Relaxed structures from a DFT study of interstitial Ta in BeO (P63mc)

They can include metastable forms and reference structures, such as a clean host or a free molecule. Learned potentials proposed many of the starting structures, and made any amorphous part.

A periodic cell (Be52O52Ta, charge -1), relaxed in r2SCAN with forces of up to 0.83 eV/Å left:
105
Lattice="6.7271 6.991 0 -2.6908 9.3213 0 4.0363 2.3303 8.741" pbc="T T T"
Be -1.34 8.54 0.027
Be 4.033 13.224 0.005
O 4.97 6.613 1.455
O 6.406 8.684 1.492
O 3.736 8.78 1.502
O 1.342 3.846 1.638
O 4.059 3.969 1.643
O 0.009 6.156 1.645
O 2.594 6.226 1.646
O -1.084 8.502 1.593
O 1.338 8.558 1.644
O 5.367 10.891 1.629
O 0.149 10.951 1.594
O 2.671 10.958 1.624
O 4.065 13.041 1.639
Be 4.978 8.115 1.96
Be 2.714 3.146 2.176
Be 1.346 5.395 2.184
Be 4.076 5.562 2.199
Be 0.088 7.678 2.208
Be 2.621 7.781 2.158
Be -0.759 9.908 2.206
Be 1.458 10.112 2.187
Be 6.694 10.062 2.177
Be 3.982 10.22 2.178
Be 2.641 12.434 2.18
Be 5.438 12.353 2.195
Be 3.988 14.238 2.498
Ta 6.68 6.973 2.792
O 5.086 8.171 3.543
O 5.862 16.845 3.741
O 2.73 3.083 3.822
O 1.38 5.376 3.832
O 2.652 7.769 3.817
O 6.755 10.05 3.827
O 1.481 10.112 3.838
O 3.989 10.227 3.839
O 5.461 12.321 3.847
O 2.709 12.471 3.847
O 4.029 5.447 3.87
O 0.127 7.646 3.853
O 4.364 14.465 3.995
Be 1.351 3.827 4.346
Be 3.907 8.643 4.325
Be 4.042 3.913 4.367
Be 5.498 6.105 4.42
Be 2.701 6.216 4.356
Be 1.365 8.534 4.367
Be 6.445 8.468 4.415
Be 5.416 10.816 4.359
Be 0.115 10.856 4.372
Be 2.706 10.931 4.403
Be 6.78 13.135 4.375
Be 4.133 13.04 4.485
Be 5.54 15.446 4.486
O 4.042 3.887 6.01
O 2.685 6.227 6.005
O 5.389 6.176 6.043
O 4.017 8.546 5.988
O 6.679 8.547 6.027
O 9.422 8.548 6.008
O 1.345 8.56 6.032
O 5.378 10.857 6.014
O 8.057 10.873 5.988
O 6.725 13.195 6.026
O 2.679 10.886 6.056
O 4.045 13.145 6.095
O 5.418 15.522 6.074
Be 2.676 3.122 6.503
Be 4.028 5.441 6.539
Be 5.364 7.745 6.547
Be 2.688 7.776 6.546
Be 8.049 7.772 6.521
Be 6.711 10.085 6.532
Be 8.076 12.435 6.52
Be 1.331 10.108 6.59
Be 4.034 10.089 6.554
Be 2.675 12.424 6.602
Be 5.402 12.396 6.578
Be 4.056 14.744 6.566
Be 6.747 14.754 6.58
O 9.366 10.164 8.087
O 8.061 12.481 8.148
O 6.734 5.449 8.205
O 4.025 5.472 8.164
O 2.683 7.788 8.19
O 5.362 7.758 8.193
O 8.034 7.783 8.159
O 4.038 10.085 8.179
O 6.693 10.097 8.165
O 2.67 12.449 8.24
O 5.393 12.423 8.204
O 6.726 14.78 8.211
O 8.04 17.119 8.253
Be 7.993 10.936 8.639
Be 3.964 3.918 8.695
Be 5.369 6.207 8.729
Be 4.032 8.538 8.733
Be 6.704 8.549 8.739
Be 9.333 8.646 8.706
Be 5.365 10.87 8.736
Be 4.049 13.226 8.716
Be 6.724 13.235 8.723
Be 9.412 13.22 8.721
Be 5.382 15.583 8.73

A periodic cell (Be52O52Ta, charge -1), relaxed in r2SCAN with forces of up to 0.58 eV/Å left:
105
Lattice="6.7271 6.991 0 -2.6908 9.3213 0 4.0363 2.3303 8.741" pbc="T T T"
Be 0.4 1.419 0.008
Be 1.361 3.825 0.007
Be 2.611 6.087 0.002
Be 0.167 10.873 0.014
Be 2.745 10.887 0.015
Be 1.367 13.219 0.015
Be 5.056 6.511 0.12
Ta 4.975 8.93 0.285
O 5.376 10.85 1.637
O 1.346 3.842 1.663
O 4.034 3.87 1.674
O 0.005 6.203 1.652
O 2.671 6.185 1.664
O 5.364 6.179 1.743
O -1.341 8.523 1.669
O 1.353 8.53 1.662
O 6.771 8.481 1.71
O 0.044 10.854 1.673
O 2.706 10.87 1.7
O 4.042 13.177 1.668
O 4.072 8.559 2.129
Be 2.709 3.079 2.206
Be 1.338 5.423 2.191
Be 4.021 5.409 2.221
Be 0.007 7.754 2.195
Be 2.699 7.758 2.217
Be -1.289 10.045 2.228
Be 1.369 10.077 2.22
Be 6.749 10.07 2.212
Be 2.691 12.428 2.21
Be 5.384 12.439 2.191
Be 4.036 14.733 2.179
Be 5.375 7.647 2.399
Be 3.974 10.133 2.374
O 2.686 3.086 3.834
O 1.337 5.427 3.811
O 8.099 7.74 3.85
O -0.001 7.756 3.838
O 6.687 10.059 3.81
O 5.387 12.422 3.818
O 4.047 14.735 3.848
O 4.026 5.419 3.856
O 2.655 7.739 3.897
O 1.348 10.086 3.866
O 4.009 10.146 3.946
O 2.683 12.427 3.856
O 5.415 7.699 3.96
Be 1.323 3.871 4.324
Be 4.018 3.869 4.4
Be 2.68 6.198 4.387
Be 5.392 6.154 4.425
Be 1.335 8.529 4.409
Be 4.025 8.529 4.393
Be 6.75 8.494 4.38
Be 0.002 10.872 4.427
Be 2.658 10.889 4.441
Be 5.364 10.894 4.378
Be 4.042 13.196 4.378
Be 6.734 13.197 4.375
Be 5.389 15.509 4.391
O 7.959 10.876 5.877
O 4.049 3.885 6.011
O 2.72 6.208 6.001
O 5.396 6.172 6.045
O 1.335 8.529 6.032
O 4.047 8.547 6.036
O 6.723 8.481 5.974
O 9.39 8.539 6.05
O 5.328 10.901 5.976
O 4.059 13.204 6.01
O 6.723 13.212 5.996
O 5.384 15.519 6.027
O 2.664 10.882 6.055
Be 6.629 10.043 6.379
Be 4.036 5.404 6.53
Be 2.693 7.782 6.54
Be 5.412 12.431 6.54
Be 5.377 7.728 6.56
Be 8.078 7.758 6.564
Be 1.315 10.099 6.642
Be 4.01 10.106 6.579
Be 2.718 12.423 6.56
Be 8.09 12.397 6.565
Be 4.057 14.74 6.57
Be 6.731 14.749 6.581
Be 9.374 10.136 6.726
O 6.247 9.792 7.96
O 8.146 12.899 8.096
O 4.065 5.402 8.181
O 6.761 5.422 8.228
O 5.334 7.64 8.224
O 8.02 7.735 8.207
O 2.776 7.888 8.187
O 10.14 9.793 8.161
O 3.989 10.119 8.228
O 2.994 12.41 8.197
O 5.489 12.417 8.195
O 6.693 14.796 8.23
O 8.164 16.959 8.204
Be 7.492 10.316 8.312
Be 4.072 8.592 8.732
Be 2.656 10.818 8.729
Be 5.332 10.871 8.735
Be 9.481 13.461 8.668
Be 8.066 15.547 8.734

A periodic cell (Be52O52Ta, charge -1), relaxed in r2SCAN with forces of up to 0.19 eV/Å left:
105
Lattice="6.7271 6.991 0 -2.6908 9.3213 0 4.0363 2.3303 8.741" pbc="T T T"
Be 0.005 4.682 1.216
O -1.334 8.511 1.643
O 1.342 8.549 1.646
O 6.739 8.514 1.641
O 4.035 8.587 1.645
O -0.026 10.894 1.637
O 2.675 10.893 1.634
O 4.019 3.906 1.651
O 2.718 6.249 1.67
O 5.372 6.243 1.651
O 3.996 13.242 1.657
O 1.335 3.965 1.831
O 0.027 6.167 1.858
O 5.395 10.952 1.921
Be 2.679 3.121 2.175
Be 4.045 5.454 2.183
Be 0.006 7.758 2.181
Be 2.695 7.802 2.183
Be 5.37 7.782 2.167
Be -1.332 10.07 2.169
Be 1.327 10.111 2.161
Be 4.019 10.133 2.2
Be 2.664 12.441 2.171
Be 4.028 14.787 2.177
Be 6.71 9.989 2.267
Be 5.261 12.522 2.333
Be 1.468 5.527 2.355
O 2.682 3.094 3.815
O 4.034 5.442 3.824
O -0.014 7.788 3.828
O 2.688 7.777 3.828
O 5.379 7.783 3.798
O 8.074 7.761 3.81
O 1.336 10.115 3.804
O 4.009 10.108 3.846
O 2.686 12.429 3.812
O 4.036 14.767 3.813
O 1.36 5.461 3.929
O 6.722 10.078 3.876
O 5.338 12.469 3.925
Be 4.023 3.859 4.326
Be 5.393 6.229 4.322
Be 1.323 8.563 4.344
Be 4.034 8.561 4.35
Be 1.346 3.869 4.377
Be 2.703 6.23 4.413
Be 6.736 8.535 4.366
Be -0.007 10.875 4.361
Be 2.674 10.877 4.372
Be 5.363 10.881 4.389
Be 3.993 13.229 4.409
Be 6.703 13.243 4.392
Be 5.376 15.545 4.369
O 4.019 3.81 5.915
O 5.423 6.224 5.92
O 1.285 8.57 5.937
O 2.658 6.172 6.018
O 9.405 8.55 6
O 4.06 8.571 5.957
O 6.758 8.555 5.961
O 8.055 10.848 5.992
O 2.683 10.86 6.009
O 5.378 10.886 6.024
O 3.992 13.215 6.032
O 6.668 13.24 6.002
O 5.368 15.549 6.009
Be 4.13 5.371 6.431
Be 2.679 3.12 6.53
Be 2.685 7.837 6.521
Be 5.408 7.766 6.478
Be 8.071 7.779 6.547
Be 7.963 12.393 6.507
Be 6.717 14.781 6.546
Be 1.325 10.102 6.55
Be 4.04 10.097 6.561
Be 6.717 10.084 6.55
Be 2.667 12.402 6.562
Be 5.34 12.439 6.566
Be 4.035 14.772 6.567
O 4.428 5.047 7.915
O 5.631 7.853 8.047
O 2.48 8.261 8.01
O 7.693 12.276 8.078
O 6.769 5.466 8.202
O 8.117 7.797 8.204
O 4.086 10.061 8.187
O 6.715 10.072 8.202
O 9.388 10.159 8.197
O 2.734 12.288 8.208
O 5.284 12.434 8.207
O 6.689 14.778 8.203
O 7.987 17.213 8.202
Ta 2.825 6.226 8.389
Be 4.043 8.253 8.389
Be 5.219 6.328 8.482
Be 4.119 3.764 8.709
Be 6.788 8.57 8.723
Be 9.392 8.615 8.73
Be 2.729 10.779 8.715
Be 5.357 10.849 8.715
Be 7.99 10.872 8.725
Be 3.984 13.226 8.712
Be 6.603 13.206 8.716
Be 5.355 15.561 8.726
Be 7.958 15.678 8.73

A periodic cell (Be52O52Ta, charge -1, net moment 2 μB), relaxed in r2SCAN with forces of up to 0.34 eV/Å left:
105
Lattice="6.7271 6.991 0 -2.6908 9.3213 0 4.0363 2.3303 8.741" pbc="T T T"
Be 0.118 4.717 1.24
O -1.332 8.501 1.646
O 1.342 8.548 1.647
O -0.027 10.895 1.64
O 2.679 10.893 1.629
O 4.015 3.905 1.657
O 2.719 6.248 1.675
O 5.374 6.233 1.653
O 6.75 8.5 1.678
O 4.034 8.579 1.67
O 4.005 13.232 1.655
O 1.336 3.972 1.904
O 0.043 6.167 1.873
O 5.409 10.975 1.918
Be 2.676 3.118 2.182
Be 4.046 5.454 2.183
Be 0.011 7.762 2.179
Be 2.701 7.805 2.178
Be 5.372 7.781 2.171
Be -1.33 10.063 2.17
Be 1.33 10.113 2.153
Be 4.03 10.129 2.189
Be 2.667 12.436 2.167
Be 4.029 14.78 2.173
Be 6.716 9.987 2.287
Be 5.28 12.529 2.346
Be 1.492 5.539 2.4
O 2.683 3.086 3.822
O 4.027 5.444 3.836
O -0.015 7.791 3.826
O 2.684 7.776 3.84
O 5.378 7.782 3.811
O 8.077 7.756 3.814
O 1.34 10.114 3.798
O 4.013 10.111 3.849
O 2.689 12.426 3.807
O 4.033 14.763 3.813
O 6.715 10.082 3.89
O 5.338 12.47 3.932
O 1.369 5.476 3.965
Be 4.023 3.847 4.316
Be 5.395 6.23 4.316
Be 1.318 8.57 4.334
Be 4.033 8.565 4.344
Be 1.347 3.867 4.381
Be 2.708 6.24 4.432
Be 6.743 8.537 4.363
Be -0.005 10.867 4.355
Be 2.675 10.877 4.369
Be 5.362 10.882 4.4
Be 3.989 13.227 4.412
Be 6.696 13.252 4.398
Be 5.373 15.544 4.365
O 4.016 3.801 5.898
O 5.423 6.231 5.917
O 1.28 8.576 5.931
O 9.405 8.535 5.987
O 4.045 8.569 5.964
O 6.767 8.567 5.956
O 2.68 10.858 6.011
O 5.374 10.887 6.036
O 8.06 10.858 5.994
O 3.981 13.215 6.037
O 6.653 13.251 5.997
O 5.36 15.551 6.004
O 2.665 6.199 6.072
Be 4.137 5.352 6.386
Be 5.426 7.792 6.449
Be 2.677 3.096 6.521
Be 8.07 7.779 6.548
Be 2.653 7.854 6.482
Be 1.319 10.105 6.55
Be 7.944 12.397 6.503
Be 6.696 14.786 6.545
Be 4.035 10.103 6.563
Be 6.729 10.097 6.572
Be 2.656 12.399 6.581
Be 5.33 12.441 6.574
Be 4.036 14.768 6.561
O 4.427 5.018 7.866
O 5.639 7.891 8.014
O 2.436 8.152 8.005
O 7.679 12.344 8.047
O 6.737 5.476 8.199
O 8.106 7.784 8.204
O 4.069 10.029 8.19
O 6.744 10.108 8.213
O 9.39 10.06 8.154
O 2.71 12.284 8.222
O 5.263 12.432 8.209
O 6.652 14.788 8.198
O 7.999 17.171 8.201
Be 4.052 8.245 8.334
Be 5.217 6.354 8.351
Ta 2.884 6.187 8.456
Be 4.022 3.796 8.716
Be 6.8 8.602 8.716
Be 9.395 8.578 8.723
Be 2.719 10.78 8.721
Be 5.366 10.844 8.714
Be 8.107 10.965 8.724
Be 3.955 13.219 8.716
Be 6.592 13.22 8.708
Be 5.329 15.564 8.729
Be 7.939 15.647 8.723

A periodic cell (Be52O52Ta, charge -2, net moment 1 μB), relaxed in r2SCAN with forces of up to 0.31 eV/Å left:
105
Lattice="6.7271 6.991 0 -2.6908 9.3213 0 4.0363 2.3303 8.741" pbc="T T T"
Be -0.006 6.192 0.025
Be 2.707 6.21 0.022
Be 5.412 6.186 0.046
Be 1.346 8.503 0.024
Be 4.07 8.511 0.036
Be 2.748 10.819 0.036
Be 5.431 10.828 0.049
Be 4.079 13.165 0.047
Be 0.007 1.491 0.114
Be 1.327 3.908 0.072
Be -1.33 8.531 0.058
Be 0.063 10.784 0.116
Be 1.411 13.191 0.086
O 2.663 6.198 1.641
O 1.335 3.867 1.692
O -0.04 6.175 1.672
O 5.376 6.157 1.706
O -1.344 8.466 1.725
O 1.33 8.482 1.658
O 4.052 8.486 1.677
O 0.037 10.827 1.731
O 2.707 10.788 1.668
O 5.36 10.858 1.714
O 1.352 13.159 1.681
O 4.009 13.156 1.707
O 6.694 8.488 1.784
Be 2.645 3.049 2.169
Be 1.297 5.402 2.187
Be 3.996 5.409 2.198
Be -0.011 7.705 2.228
Be 2.693 7.741 2.175
Be -1.357 10.041 2.219
Be 1.336 10.019 2.202
Be 4.064 10.03 2.204
Be 6.697 10.061 2.229
Be 2.678 12.337 2.224
Be 5.389 7.686 2.306
Be 5.333 12.4 2.287
Be 4.037 14.71 2.29
O 3.7 5.302 3.729
O 2.521 2.988 3.761
O 1.206 5.388 3.805
O 2.687 7.744 3.801
O 1.277 9.95 3.823
O 4.052 9.992 3.826
O 2.451 12.164 3.796
O 0.034 7.692 3.864
O 5.403 7.702 3.922
O 8.069 7.733 3.875
O 6.667 10.084 3.87
O 5.305 12.405 3.915
O 4.151 14.779 3.88
Be 3.843 3.763 4.118
Be 2.485 6.223 4.234
Be 2.657 10.611 4.247
Be 1.272 3.845 4.38
Be 4.089 8.433 4.418
Be 1.357 8.459 4.41
Be 6.723 8.532 4.423
Be -0.03 10.819 4.378
Be 5.328 10.88 4.41
Be 6.652 13.151 4.434
Be 5.479 15.531 4.41
Be 5.655 6.124 4.812
Be 3.961 13.43 4.775
Be 3.879 5.412 5.448
Be 2.457 12.15 5.582
O 3.726 3.793 5.694
O 2.608 6.224 5.869
O 2.67 10.628 5.866
O 9.484 8.569 6.039
O 8.053 10.891 6.045
O 5.844 15.695 6.031
O 1.5 8.477 6.053
O 4.141 8.492 6.061
O 6.84 8.743 6.055
O 5.355 10.916 6.067
O 6.883 13.157 6.074
O 6.229 6.59 6.175
O 4.654 13.611 6.176
Be 2.664 3.09 6.569
Be 2.815 7.682 6.552
Be 5.54 7.848 6.635
Be 8.152 7.852 6.558
Be 1.37 10.031 6.568
Be 4.032 10.091 6.557
Be 6.732 10.187 6.589
Be 8.16 12.4 6.562
Be 5.502 12.455 6.646
Be 6.94 14.705 6.585
Be 4.639 15.037 6.686
Ta 5.34 4.551 6.821
O 2.728 7.711 8.226
O 8.1 7.75 8.241
O 4.031 10.073 8.216
O 6.742 10.098 8.244
O 9.418 10.053 8.245
O 8.132 12.389 8.236
O 8.096 17.048 8.236
O 6.802 5.425 8.332
O 5.396 7.787 8.275
O 5.442 12.378 8.284
O 6.782 14.713 8.258
O 4.054 5.38 8.462
O 2.739 12.395 8.562

A periodic cell (Be52O52Ta, net moment 1 μB), relaxed in r2SCAN with forces of up to 0.22 eV/Å left:
105
Lattice="6.7271 6.991 0 -2.6908 9.3213 0 4.0363 2.3303 8.741" pbc="T T T"
Be -0.032 4.63 1.226
O 4.021 3.904 1.649
O 5.369 6.238 1.643
O -1.338 8.516 1.644
O 1.344 8.549 1.65
O 6.74 8.511 1.644
O 4.031 8.575 1.648
O -0.024 10.89 1.64
O 2.674 10.892 1.64
O 4.001 13.238 1.65
O 0.016 6.165 1.741
O 2.707 6.238 1.659
O 1.326 3.94 1.76
O 5.385 10.938 1.898
Be 2.691 3.107 2.178
Be 4.046 5.451 2.18
Be 0.003 7.779 2.179
Be 2.693 7.795 2.186
Be 5.367 7.772 2.167
Be -1.332 10.07 2.176
Be 1.328 10.111 2.17
Be 4.005 10.116 2.213
Be 2.664 12.439 2.173
Be 4.024 14.788 2.175
Be 1.468 5.516 2.321
Be 6.691 9.953 2.292
Be 5.237 12.514 2.33
O 2.676 3.099 3.808
O 4.03 5.441 3.823
O -0.011 7.776 3.814
O 2.684 7.77 3.83
O 5.38 7.783 3.799
O 8.071 7.758 3.817
O 1.333 10.112 3.809
O 4.011 10.102 3.849
O 2.69 12.426 3.81
O 4.033 14.766 3.811
O 1.353 5.459 3.895
O 6.722 10.075 3.876
O 5.346 12.469 3.905
Be 4.025 3.856 4.316
Be 5.393 6.233 4.319
Be 1.324 8.563 4.339
Be 1.344 3.869 4.372
Be 2.705 6.228 4.406
Be 6.733 8.526 4.376
Be 4.035 8.554 4.352
Be -0.011 10.875 4.359
Be 2.675 10.875 4.372
Be 5.361 10.88 4.39
Be 3.994 13.231 4.405
Be 6.704 13.239 4.387
Be 5.375 15.539 4.365
O 4.024 3.806 5.913
O 5.423 6.235 5.921
O 1.288 8.575 5.947
O 2.684 6.184 6.031
O 6.746 8.55 5.98
O 4.055 8.559 5.968
O 9.399 8.554 5.998
O 2.685 10.857 6.011
O 5.376 10.886 6.023
O 8.051 10.854 5.989
O 3.995 13.22 6.029
O 6.677 13.234 5.999
O 5.374 15.548 6.005
Be 4.161 5.335 6.388
Be 2.677 3.118 6.526
Be 5.403 7.774 6.489
Be 8.071 7.777 6.546
Be 2.657 7.889 6.494
Be 1.319 10.119 6.547
Be 6.712 10.082 6.55
Be 7.95 12.381 6.498
Be 6.715 14.779 6.544
Be 4.04 10.098 6.558
Be 2.675 12.398 6.557
Be 5.339 12.441 6.56
Be 4.041 14.778 6.561
O 4.455 5.104 7.899
O 2.565 8.252 8.027
O 5.523 7.825 8.088
O 7.707 12.277 8.109
O 6.785 5.469 8.211
O 8.096 7.795 8.202
O 4.083 10.097 8.2
O 6.704 10.064 8.2
O 9.392 10.168 8.19
O 2.725 12.319 8.204
O 5.294 12.441 8.201
O 6.718 14.778 8.201
O 7.997 17.201 8.198
Ta 2.799 6.204 8.327
Be 5.321 6.257 8.593
Be 4.038 8.454 8.591
Be 4.111 3.797 8.713
Be 6.753 8.553 8.711
Be 9.392 8.609 8.726
Be 2.714 10.82 8.72
Be 7.989 10.849 8.739
Be 5.369 10.877 8.722
Be 3.996 13.218 8.717
Be 6.604 13.214 8.731
Be 5.379 15.562 8.728
Be 7.992 15.668 8.725

A periodic cell (Be52O52Ta, net moment 3 μB), relaxed in r2SCAN with forces of up to 0.20 eV/Å left:
105
Lattice="6.7271 6.991 0 -2.6908 9.3213 0 4.0363 2.3303 8.741" pbc="T T T"
Be 0.064 4.682 1.257
O 5.371 6.229 1.647
O -1.338 8.511 1.642
O 1.343 8.549 1.648
O -0.025 10.891 1.641
O 2.68 10.892 1.633
O 4.013 13.227 1.639
O 4.023 3.902 1.656
O 2.712 6.24 1.662
O 6.745 8.508 1.665
O 4.03 8.573 1.66
O 1.333 3.949 1.83
O 0.031 6.171 1.789
O 5.411 10.953 1.89
Be 2.693 3.106 2.185
Be 4.048 5.451 2.182
Be 0.006 7.78 2.178
Be 2.698 7.798 2.178
Be 5.37 7.774 2.164
Be -1.333 10.067 2.171
Be 1.331 10.112 2.16
Be 4.007 10.11 2.206
Be 2.67 12.436 2.169
Be 4.026 14.781 2.169
Be 6.717 9.955 2.312
Be 5.257 12.528 2.341
Be 1.496 5.534 2.369
O 2.679 3.093 3.817
O 4.026 5.444 3.839
O -0.015 7.782 3.814
O 2.685 7.772 3.842
O 5.381 7.783 3.803
O 8.073 7.757 3.814
O 1.339 10.113 3.8
O 4.016 10.109 3.844
O 2.691 12.427 3.808
O 4.033 14.761 3.808
O 1.366 5.471 3.936
O 6.721 10.083 3.889
O 5.346 12.465 3.914
Be 4.025 3.849 4.317
Be 5.398 6.234 4.312
Be 1.316 8.569 4.327
Be 4.04 8.561 4.341
Be 1.35 3.869 4.385
Be 2.711 6.239 4.425
Be 6.74 8.53 4.371
Be -0.008 10.867 4.353
Be 2.675 10.877 4.368
Be 5.361 10.88 4.402
Be 3.991 13.23 4.407
Be 6.699 13.248 4.394
Be 5.371 15.542 4.361
O 4.019 3.806 5.911
O 5.421 6.241 5.918
O 1.28 8.578 5.933
O 9.4 8.539 5.985
O 4.05 8.565 5.961
O 6.755 8.56 5.972
O 2.682 10.857 6.011
O 5.372 10.889 6.033
O 8.057 10.861 5.995
O 3.986 13.22 6.033
O 6.663 13.244 5.996
O 5.364 15.546 6.002
O 2.69 6.215 6.102
Be 4.164 5.334 6.366
Be 2.645 7.901 6.447
Be 2.674 3.092 6.522
Be 5.419 7.792 6.454
Be 8.07 7.774 6.543
Be 1.315 10.116 6.543
Be 7.93 12.385 6.51
Be 6.699 14.784 6.54
Be 4.037 10.104 6.56
Be 6.72 10.093 6.566
Be 2.665 12.396 6.57
Be 5.328 12.443 6.57
Be 4.039 14.774 6.558
O 4.456 5.109 7.877
O 5.532 7.844 8.044
O 2.535 8.165 7.992
O 7.666 12.321 8.075
O 6.767 5.472 8.213
O 8.084 7.775 8.198
O 4.069 10.072 8.204
O 6.721 10.08 8.207
O 9.387 10.059 8.154
O 2.694 12.318 8.212
O 5.263 12.438 8.207
O 6.693 14.784 8.194
O 8.004 17.165 8.194
Ta 2.84 6.156 8.438
Be 5.326 6.288 8.519
Be 4.041 8.423 8.521
Be 4.016 3.825 8.7
Be 6.763 8.571 8.703
Be 9.388 8.569 8.72
Be 2.702 10.819 8.721
Be 5.374 10.868 8.72
Be 8.075 10.914 8.719
Be 3.963 13.214 8.721
Be 6.581 13.22 8.718
Be 5.365 15.56 8.732
Be 7.984 15.644 8.704

A periodic cell (Be52O52Ta, charge +4, net moment 1 μB), relaxed in r2SCAN with forces of up to 0.18 eV/Å left:
105
Lattice="6.7271 6.991 0 -2.6908 9.3213 0 4.0363 2.3303 8.741" pbc="T T T"
O 4.073 8.222 1.531
O 2.439 11.066 1.535
O 1.4 3.892 1.637
O 4.031 3.944 1.631
O 2.676 6.168 1.62
O 5.436 6.156 1.628
O 0.054 6.281 1.636
O -1.32 8.559 1.631
O 1.401 8.597 1.623
O 6.7 8.562 1.632
O -0.066 10.905 1.619
O 5.662 11.033 1.606
O 4.071 13.175 1.632
Ta 4.016 10.077 1.727
Be 2.624 7.618 2.08
Be 1.175 10.141 2.083
Be 2.713 3.145 2.163
Be 1.354 5.423 2.167
Be 4.045 5.455 2.16
Be 5.509 7.626 2.184
Be 0.001 7.794 2.162
Be -1.359 10.1 2.163
Be 6.888 10.087 2.205
Be 2.655 12.613 2.183
Be 5.472 12.566 2.203
Be 4.083 14.75 2.163
Be 2.692 9.324 3.532
O 2.716 3.116 3.82
O 1.361 5.454 3.838
O 4.04 5.476 3.817
O 5.437 7.744 3.809
O -0.012 7.765 3.822
O 2.709 7.833 3.817
O 8.101 7.776 3.81
O 1.412 10.091 3.812
O 4.018 10.081 3.834
O 6.751 10.104 3.827
O 5.401 12.431 3.825
O 2.699 12.488 3.808
O 4.058 14.758 3.808
Be 1.376 3.892 4.359
Be 4.027 3.939 4.362
Be 2.706 6.166 4.377
Be 5.421 6.177 4.367
Be 6.778 8.543 4.367
Be -0.05 10.923 4.377
Be 5.472 10.92 4.389
Be 4.068 13.246 4.37
Be 6.733 13.203 4.364
Be 5.36 15.549 4.359
Be 4.229 8.394 4.505
Be 1.168 8.463 4.5
Be 2.642 11.12 4.51
O 4.059 3.902 5.988
O 2.698 6.231 6.018
O 5.403 6.224 5.995
O 4.069 8.542 6.027
O 6.744 8.547 5.992
O 9.445 8.547 5.982
O 1.352 8.555 6.026
O 2.702 10.908 6.031
O 5.391 10.881 5.984
O 8.089 10.892 6.028
O 4.047 13.22 5.995
O 6.744 13.214 6.032
O 5.394 15.551 5.99
Be 8.086 12.438 6.408
Be 2.741 3.103 6.502
Be 4.082 5.439 6.521
Be 8.089 7.777 6.532
Be 6.722 10.083 6.504
Be 5.363 12.432 6.508
Be 4.057 14.775 6.534
Be 6.709 14.794 6.541
Be 2.709 7.79 6.551
Be 5.43 7.752 6.573
Be 1.352 10.12 6.57
Be 4.058 10.116 6.554
Be 2.707 12.477 6.573
O 9.466 10.073 8.14
O 4.082 5.437 8.164
O 6.756 5.453 8.18
O 2.724 7.803 8.173
O 5.395 7.763 8.195
O 8.09 7.79 8.175
O 4.056 10.12 8.183
O 6.714 10.083 8.151
O 2.694 12.445 8.193
O 5.359 12.438 8.154
O 6.735 14.813 8.158
O 8.101 17.09 8.19
O 8.083 12.434 8.4
Be 8.099 10.691 8.511
Be 6.583 13.32 8.528
Be 2.885 6.319 8.612
Be 4.056 3.885 8.701
Be 5.434 6.219 8.721
Be 6.732 8.51 8.694
Be 9.453 8.515 8.711
Be 4.081 8.587 8.717
Be 2.706 10.891 8.716
Be 5.382 10.887 8.659
Be 4.001 13.238 8.695
Be 5.376 15.584 8.714
Be 8.1 15.559 8.708

A periodic cell (Be52O52Ta, charge -2, net moment 1 μB), relaxed in r2SCAN with forces of up to 0.16 eV/Å left:
105
Lattice="6.7271 6.991 0 -2.6908 9.3213 0 4.0363 2.3303 8.741" pbc="T T T"
Be 0.013 5.905 0.002
Be 4.351 8.773 0.047
Be 1.338 13.232 0.005
Be 0.146 4.246 1.428
Be 5.978 9.529 1.465
O 2.635 10.895 1.647
O 4.021 13.237 1.644
O 4.067 3.888 1.664
O 5.344 6.159 1.654
O 2.754 6.321 1.66
O 6.688 8.239 1.737
O -1.32 8.491 1.654
O 1.349 8.569 1.66
O 4.055 8.587 1.738
O -0.052 10.892 1.651
O 1.605 4.122 1.762
O 0.035 6.19 1.754
O 5.236 10.989 1.904
Be 2.693 3.121 2.193
Be 4.024 5.429 2.177
Be 0.016 7.774 2.174
Be 2.705 7.831 2.181
Be -1.352 10.057 2.2
Be 1.3 10.121 2.165
Be 2.689 12.442 2.171
Be 4.036 14.77 2.163
Be 1.504 5.584 2.296
Be 5.337 7.637 2.251
Be 3.93 10.149 2.278
Be 5.303 12.528 2.295
O 2.678 3.088 3.82
O 4.021 5.446 3.842
O -0.01 7.8 3.827
O 5.352 7.777 3.846
O 8.075 7.76 3.838
O 1.333 10.122 3.815
O 2.698 12.432 3.811
O 4.036 14.77 3.804
O 1.36 5.506 3.905
O 2.676 7.794 3.856
O 3.986 10.118 3.893
O 6.703 10.13 3.924
O 5.353 12.493 3.9
Be 4.014 3.844 4.302
Be 1.301 3.877 4.335
Be 5.41 6.245 4.321
Be 1.318 8.578 4.349
Be 6.733 8.612 4.333
Be 2.691 6.253 4.409
Be 4.03 8.572 4.38
Be -0.021 10.873 4.356
Be 2.668 10.891 4.402
Be 5.397 10.884 4.385
Be 4.007 13.233 4.399
Be 6.705 13.254 4.383
Be 5.37 15.554 4.372
O 4.013 3.804 5.88
O 5.448 6.276 5.89
O 9.398 8.528 5.977
O 1.296 8.582 5.963
O 4.051 8.579 5.993
O 6.756 8.579 5.983
O 2.672 10.874 6.031
O 5.361 10.915 6.042
O 8.068 10.894 5.986
O 3.984 13.232 6.029
O 6.668 13.259 5.991
O 5.365 15.549 6.011
O 2.701 6.242 6.067
Be 4.165 5.367 6.284
Be 2.657 3.091 6.493
Be 5.425 7.818 6.496
Be 8.056 7.785 6.543
Be 2.67 7.902 6.506
Be 7.957 12.411 6.516
Be 1.317 10.123 6.559
Be 4.045 10.113 6.61
Be 6.729 10.127 6.581
Be 2.656 12.422 6.58
Be 5.332 12.451 6.572
Be 4.024 14.784 6.574
Be 6.702 14.79 6.551
O 4.524 5.155 7.731
O 5.544 7.85 8.085
O 2.56 8.132 8.05
O 9.394 9.974 8.089
O 7.706 12.404 8.069
O 6.798 5.461 8.218
O 8.081 7.768 8.197
O 4.063 10.117 8.216
O 6.71 10.114 8.191
O 2.689 12.345 8.215
O 5.276 12.46 8.209
O 6.7 14.799 8.199
O 8.019 17.147 8.201
Ta 2.959 6.099 8.476
Be 3.958 3.866 8.618
Be 5.371 6.299 8.605
Be 9.39 8.542 8.714
Be 6.772 8.63 8.697
Be 2.719 10.833 8.731
Be 5.39 10.866 8.707
Be 3.961 13.219 8.731
Be 6.593 13.232 8.718
Be 8.009 15.631 8.717
